First-principles data

With HSE06, we obtain for Cd2TeSe (space group P-4m2) (under biaxial strain of -4.5% in the (001) plane) a theoretical band gap of 1.15 eV.
With HSEsol, we obtain for Ga2AlPAs2 (space group P3m1) a theoretical band gap of 1.86 eV.
With PBE, we obtain for Ge2As2Te5 (space group P-3m1) (under biaxial strain of -2.4% in the (0001) plane) (remark: doubtful: the gap is so narrow that the bands may be crossed or inverted) a theoretical band gap of 0.14 eV.
With LDA (VWN), we obtain for WMo3S7Se (space group P3m1) (under biaxial strain of +2% in the (0001) plane) a theoretical band gap of 0.21 eV.
Calculations on Fe4Co3Pd (space group P4/mmm) with AM05 yield a theoretical band gap of 0.00 eV.
Calculations on GaAl3O6 (space group R3) (under biaxial strain of +1.5% in the (0001) plane) with GW (G₀W₀@PBE) yield a theoretical band gap of 7.34 eV. Experimentally, GaAl3O6 (alloy, R-3c) has a band gap of 7.88 eV (film, XPS energy-loss onset).
With PBEsol, we obtain for HfZrC2 (space group R-3m) (under biaxial strain of -2% in the (0001) plane) a theoretical band gap of 0.00 eV.
With GW (G₀W₀@PBE), we obtain for hexagonal sodium antimonide a theoretical band gap of 1.05 eV. Measurements on it find a band gap of 1.1 eV (hexagonal, Na3As type, n-type).
With GW (G₀W₀@PBE), we obtain for HfTiO4 (space group I-4m2) (+2.25% shear strain between [110] and [001]) (remark: doubtful: the cells may differ in a second way, such as a distortion that only some of them made, so their differences needn't come from the stated change) a theoretical band gap of 4.29 eV. In the lab, HfTiO4 (orthorhombic, Pbcn) shows an optical gap of 3.42 eV (nanostructure, nanocrystalline sputtered film, allowed indirect transition, optical transmission).
Calculations on NiPdGe2 (space group Pmn21) (under biaxial strain of -3% in the (001) plane) with r2SCAN yield a theoretical band gap of 0.00 eV.
Calculations on rhombohedral barium titanate (space group R3m) with GW (G₀W₀@LDA) yield a theoretical band gap of 3.98 eV. In experiments on BaTiO3 (tetragonal, P4mm), the band gap is 3.2 eV (approximate).
Calculations on In4PAs3 (space group I-42m) with r2SCAN yield a theoretical band gap of 0.31 eV.
Calculations on MgSnPbBr6 (space group P312) (at 2 GPa) with RPBE yield a theoretical band gap of 1.84 eV.
Calculations on GaAlNSb (space group P3m1) with PBE yield a theoretical band gap of 0.00 eV.
With PBE, we obtain for Fe14CoNi (space group Cmmm) (+2% biaxial strain in the (001) plane) a theoretical band gap of 0.00 eV.
Calculations on LiNa2CuSe2 (space group P-6m2) (under biaxial strain of -0.5% in the (0001) plane) with PW91 yield a theoretical band gap of 0.48 eV.